DFT results

Within DFT-r2SCAN, RhCu2Al3 (space group P4/mmm) is found to have a theoretical bandgap energy of 0.00 eV.

ordered Ta0.5Nb0.5CoSi0.75Ge0.25 (space group No. 121) was studied in DFT-HSE06, where its theoretical bandgap energy equals 1.75 eV.

Within DFT-HSE06, GaNaRb2I4 (space group No. 10) (4 GPa) is found to have a theoretical bandgap energy of 3.46 eV.

Within PBE0, LaNa2KI6 (space group No. 146) (+0.5% (0001) biaxial strain) is found to have a theoretical bandgap energy of 5.28 eV.

RbCuSe (space group I4/mmm) was studied in DFT-HSE06, where its theoretical bandgap energy equals 2.26 eV.

Within AM05, ordered In0.25Al0.75As0.5P0.5 (space group No. 156) is found to have a theoretical bandgap energy of 1.42 eV.

AgPS (space group No. 62) (+2.4% (001) biaxial strain, out-of-plane dimension fixed) was studied in PBEsol+D3(BJ) (remark: doubtful: the gap is so narrow that the bands may be crossed or inverted), where its theoretical bandgap energy equals 0.06 eV.

Within HISS, NaScSe2 (space group No. 160) (in the ScAgSe2 lattice) is found to have a theoretical bandgap energy of 2.95 eV.

Within EV93, B2AsSb (space group No. 115) is found to have a theoretical bandgap energy of 1.04 eV.

Hf2RuN3 (space group Immm) was studied in HSE03+SOC, where its theoretical bandgap energy equals 0.00 eV.

Within DD-PBE0, Bi2O2Se (bismuth oxyselenide) (space group No. 139) (shear strain of +2.4% between the [100] and [001] directions) is found to have a theoretical bandgap energy of 0.81 eV.

Within DFT-PBEsol, AgRhSe2 (space group R3m) is found to have a theoretical bandgap energy of 0.00 eV.

PtLaP (space group No. 194) was studied in r²SCAN+SOC, where its theoretical bandgap energy equals 0.00 eV.

LiMgN (lithium magnesium nitride) (space group No. 62) was studied in WC, where its theoretical bandgap energy equals 2.34 eV. Measurements on LiMgN (alloy, Fm-3m) find a band gap of 3.2 eV (photoacoustic spectroscopy).

Bi2Mn2Sr (space group No. 164) (in the CaMn2Bi2 lattice) was studied in DFT (LDA), where its theoretical bandgap energy equals 0.00 eV.

Within r²SCAN+SOC, MgZr2 (space group No. 139) is found to have a theoretical bandgap energy of 0.00 eV.

Within HSE12s+SOC, Zr3AuAl3Si2 (space group P-62m) is found to have a theoretical bandgap energy of 0.00 eV.

Within DFT-HSE06, ordered Hg0.5Zn0.5S (space group No. 156) is found to have a theoretical bandgap energy of 1.53 eV.

Within DFT-PBEsol, AgCd3Pt6 (space group No. 6) is found to have a theoretical bandgap energy of 0.00 eV.

Within DFT (LDA), VCu2AgSe4 (space group No. 111) is found to have a theoretical bandgap energy of 0.63 eV.

Within DFT-HSE06, ordered Pt2Si0.5Ge0.5 (space group No. 74) is found to have a theoretical bandgap energy of 0.00 eV.

InAgMg2Se4 (space group No. 121) (+1.5% (100) biaxial strain) was studied in DFT-r2SCAN, where its theoretical bandgap energy equals 1.59 eV.

Within EV93, C15 Cr2Ti (-0.5% axial strain in the [111] direction) is found to have a theoretical bandgap energy of 0.00 eV.

ordered Ge0.75Sn0.25 (space group No. 12) was studied in DFT-HSE06, where its theoretical bandgap energy equals 0.00 eV.